Within MACE-MPA-0 (machine-learned potential), thortveitite-type Cd2As2O7 (C2/m) (-3.6% uniaxial strain along [001]) is found to have a volume of 14 Å³/atom. As measured, unstrained Cd2As2O7 (C2/m) has a volume of 13.55 Å³/atom (293 K, diffraction).

CuAu-ordered GaAs₀.₅Sb₀.₅ (P4̄m2) (+2.4% biaxial strain in the (001) plane) was studied in LDA, where its volume equals 26 Å³/atom.

SnPbSeTe (P4/mmm) was studied in PET-MAD-S 1.6 (machine-learned potential), where its volume equals 31 Å³/atom.

Within PET-OMat-S (machine-learned potential), ordered Ge₁.₅Si₁.₅N₄ (P6̄) is found to have a volume of 12 Å³/atom.

Within SevenNet-0 (machine-learned potential), Nb₂TaLi₃O₉ (Cmmm) is found to have a volume of 13 Å³/atom.

Within PET-MAD-S 1.6 (machine-learned potential), CdHgSeTe (R3m) is found to have a volume of 32 Å³/atom.

Within PET-OMAD-S (machine-learned potential), WTiO₅ (Pmn2₁) is found to have a volume of 13 Å³/atom.

Sn₂Au₃Pd₃ (Pmm2) (-1.6% biaxial strain in the (001) plane) was studied in r²SCAN, where its volume equals 17 Å³/atom.

Within PET-MAD-S 1.6 (machine-learned potential), chalcopyrite-type zinc tin antimonide is found to have a volume of 31 Å³/atom.

Within PET-OMat-S (machine-learned potential), Sr3CdFe2O6 (C2/m) (+1.6% biaxial strain in the (100) plane) is found to have a volume of 15 Å³/atom.

Within GGA-PBE, willemite-II silicon nitride (+1% biaxial strain in the (111) plane) is found to have a volume of 10 Å³/atom. Measurements on unstrained Si3N4 (P63/m) find a volume of 10.40 Å³/atom (295 K, diffraction).

Within SevenNet-l3i5 (machine-learned potential), HfNbN2 (P-6m2) is found to have a volume of 11 Å³/atom.

Within GGA-PBEsol, RbLuAsI (R3m) (at 1 GPa) is found to have a volume of 32 Å³/atom.

InGa₄P₃As₂ (Cm) was studied in PET-OMAD-S (machine-learned potential), where its volume equals 22 Å³/atom.

Within PET-OMAD-S (machine-learned potential), AlGa₂YN₄ (Pm) is found to have a volume of 13 Å³/atom.

Cd4Hg2STe5 (P3m1) (-2% uniaxial strain along [0001]) was studied in GGA-PBE, where its volume equals 34 Å³/atom.

Within PET-OMat-S (machine-learned potential), AuNaSe (P4/nmm) is found to have a volume of 22 Å³/atom.

silica (P6₂22) (+0.5% biaxial strain in the (0001) plane) was studied in PET-OMat-S (machine-learned potential), where its volume equals 14 Å³/atom. Experiment gives unstrained SiO2 (P6222) a volume of 13.23 Å³/atom (diffraction).

Within PET-OMAD-S (machine-learned potential), In₄CdMgTe₈ (F4̄3m) is found to have a volume of 32 Å³/atom.

ordered Ge₀.₇Si₀.₃ (R3m) (-1.5% biaxial strain in the (0001) plane) was studied in PET-MAD-S 1.6 (machine-learned potential), where its volume equals 21 Å³/atom.

Within GGA-PBE, AlMn₂P₂ (Cmmm) is found to have a volume of 16 Å³/atom.

fluorite-type In₂Au (+1% biaxial strain in the (001) plane) was studied in PBEsol+D3(BJ), where its volume equals 23 Å³/atom. As measured, unstrained In2Au (Fm-3m) has a volume of 22.91 Å³/atom (diffraction).

Within LDA, W2MoVS8 (Pmm2) (+0.75% biaxial strain in the (010) plane) is found to have a volume of 17 Å³/atom.

Within GGA-PBE, Mn₃Ta₃Sb₂ (Pmm2) (-2.4% biaxial strain in the (010) plane) is found to have a volume of 16 Å³/atom.

ordered HgSe₀.₅Te₀.₅ (R3̄m) was studied in PET-MAD-S 1.6 (machine-learned potential), where its volume equals 26 Å³/atom.

Within PET-MAD-S 1.6 (machine-learned potential), MoW₂O₉ (Cmmm) is found to have a volume of 15 Å³/atom.

Within GGA-PBEsol, Sn₃Zn₃Pt₁₀ (Amm2) (-2.4% biaxial strain in the (100) plane) is found to have a volume of 15 Å³/atom.

Within MACE-MPA-0 (machine-learned potential), tin (P6₃/mmc) is found to have a volume of 36 Å³/atom. Experimentally, Sn (I41/amd) has a volume of 27.05 Å³/atom (diffraction).

Within LDA, SnCu₃Ni₃Li (Amm2) (-2.4% biaxial strain in the (100) plane) is found to have a volume of 11 Å³/atom.

Within GGA-PBEsol, ordered Zr₀.₅Ti₀.₅Si (P2₁/m) is found to have a volume of 16 Å³/atom.

Cd4Se3Te (P3m1) (-1.5% uniaxial strain along [0001]) was studied in GGA-PBEsol, where its volume equals 29 Å³/atom.

Within PET-OMat-S (machine-learned potential), AgCaP (P6̄2m) is found to have a volume of 20 Å³/atom. In experiments on AgCaP (P-62m), the volume is 19.93 Å³/atom (diffraction).